Calculated properties

With r2SCAN+D3(BJ), we obtain for an atomically thin sheet of 1T-HfS₂ (space group #164) (2 layers) an electron band mass of 0.46 m₀.
Calculations on Ta₉ZnPd₂₆ (space group #139) with DFT-r2SCAN yield a lattice parameter along the a axis of 11.70 Å and a c-axis lattice parameter of 7.979 Å.
Calculations on the (101) surface of RbCaF₃ (space group #127) (14.5 Å film) with DFT-HSE06 yield an electron affinity χ of 1.5 eV.
Calculations on a vanadium substitutional on Al in chalcopyrite AgAlS₂ (1 in 8) with DFT-PBEsol yield a net μ_spin per cell of 2 μ_B and a maximum local spin moment of 1.639 μ_B.
With DFT-PBEsol, we obtain for GdAgIn (space group #189) a ΔH_f of -0.5 eV atom⁻¹.
Calculations on UAsS (space group #129) with DFT-PBEsol yield a volume of 19 Å3/atom. In experiments on it, the volume is 20.41 Å³/atom (diffraction).
With DFT-HSE06, we obtain for the (100) surface of LaHf₂Ir₂ (space group #139) (6.7 Å film) a calculated band gap of 0.0 eV.
With SevenNet-l3i5 (machine-learned potential), we obtain for Y₂FeCo₃ (space group #194) a volume of 16 Å3/atom.
With DFT-r2SCAN, we obtain for the (001) surface of Ta₄NbC₅ (space group #87) (4.4 Å film) a work function φ of 3.2 eV.
With optB88-vdW, we obtain for a Ge substitutional on Ga (Ge(Ga)) in Ba₂GaSn₆ (space group #225) (1 in 4) a DOS near E_F (about ±0.4 eV) of 0.503 states/eV per atom.
Calculations on a neutral interstitial O atom (Oᵢ) in PdS (space group #164) (under +2% of biaxial strain in the (0001) plane, 36-atom cell, Pd-rich) with TPSS (remark: doubtful: it includes the strain energy of another functional's geometry) yield an E_f of 0.4 eV.
Calculations on the (010) surface of BaCuSn (space group #12) (8.7 Å film) with DFT-HSE06 yield a calculated band gap of 0.0 eV.
Calculations on Au substituting for Cu in GeCu2O4 (space group C2/c) (1 in 8) with r2SCAN+rVV10 (remark: doubtful: the moment doesn't fit the electron count, so bands are partly filled on this k-mesh) yield a net μ_spin per cell of 1.854 μ_B and a maximum local spin moment of 0.683 μ_B.
With DFT-r2SCAN, we obtain for Au₄Ag₅ (space group #139) a ΔH_f of -0.1 eV atom⁻¹.
With DFT-PBEsol, we obtain for the (100) surface of ZrIr₂In (space group #139) (4.3 Å film) (remark: doubtful) a DOS near E_F (about ±0.2 eV) of 0.779 states/eV per atom.
With vdW-DF-cx, we obtain for neutral antisite Mo on the Co sublattice (Mo(Co)) (next to 6 Co, 1 Mo, 2 Ni and 3 Ti) in Ti₂MoCo₆Ni₃ (space group #160) (36-atom cell) a DOS near E_F (about ±0.4 eV) of 1.013 states/eV per atom.